{"compound": "NaCl-type SrSe", "system": "+3% biaxial strain in the (001) plane", "expt.": "unstrained SrSe (NaCl type, Fm-3m): band gap 3.81 eV (single crystal, 2 K, indirect, X conduction band to Gamma valence band)", "method": "DFT (LDA)", "theoretical energy band gap [eV]": 2.0}
{"compound": "CsAu3Te2", "space_group": "P-3m1", "method": "WC", "theoretical minimum direct band gap [eV]": 2.281}
{"compound": "ceria (CeO2)", "expt.": "volume 13.20 Å³/atom (diffraction)", "method": "PET-OMat-S (machine-learned potential)", "mean atomic volume [Å3/atom]": 14}
{"compound": "zinc-blende GaP", "space_group": "F-43m", "expt.": "electron mobility 150 cm²/(V s) (zincblende, 300 K), hole mobility 150 cm²/(V s) (298 K)", "method": "PBEsol on HSE06 bands+SOC", "300 K electron mobility averaged over x, y and z [cm²/(V s)]": 280.0, "hole mobility at 300 K averaged over x, y and z [cm²/(V s)]": 237.3}
{"compound": "ZnBeS2", "space_group": "P3m1", "method": "DFT-PBEsol", "second-order elastic constant C13 [GPa]": 45.95, "second-order elastic constant C33 [GPa]": 192.4, "second-order elastic constant C44 [GPa]": 38.01, "ν_VRH": 0.279, "speed of sound (longitudinal, polycrystalline) [km/s]": 6.484, "shear sound speed (polycrystalline) [km/s]": 3.591}
{"compound": "NbHf2CN2", "space_group": "P3m1", "method": "DFT-r2SCAN", "formation energy per atom [eV atom⁻¹]": -1.5}
{"compound": "AgMo", "space_group": "Pmma", "method": "revTPSS", "remark": "doubtful: it includes the strain energy of another functional's geometry", "formation energy per atom [eV atom⁻¹]": 0.5}
{"compound": "wurtzite CdS", "space_group": "P63mc", "expt.": "hole mass 0.8 m_e (density-of-states)", "method": "DFT (LDA)", "orientationally averaged effective hole mass (harmonic average) [m0]": 0.294}
{"compound": "rutile RhO2", "system": "-4.5% biaxial strain in the (110) plane", "method": "DFT-PBE", "D(E) averaged from about 0.2 eV below to about 0.2 eV above EF [states/eV per atom]": 0.587, "strain energy [meV/atom]": 91.33, "half-trace of the in-plane stress tensor (compression negative) [GPa]": -33.34}
{"compound": "Sn2CuNi", "space_group": "P-3m1", "method": "DFT-PBEsol", "crystal density [g/cm^3]": 8.564, "average nearest-neighbor distance [Å]": 2.557, "lattice parameter a [Å]": 3.996, "lattice constant c [Å]": 5.042, "average distance from the Ni site to its 8 nearest neighbors [Å]": 2.575}
{"compound": "Zn2SrSb2", "space_group": "P-3m1", "system": "+1.5% biaxial strain in the (0001) plane", "expt.": "unstrained Zn2SrSb2 (P-3m1): volume 27.06 Å³/atom (diffraction)", "method": "DFT-r2SCAN", "mean atomic volume [Å3/atom]": 28}
{"compound": "NbHf2C2N", "space_group": "I4mm", "method": "TPSS", "remark": "doubtful: it includes the strain energy of another functional's geometry", "formation energy per atom [eV atom⁻¹]": -1.2}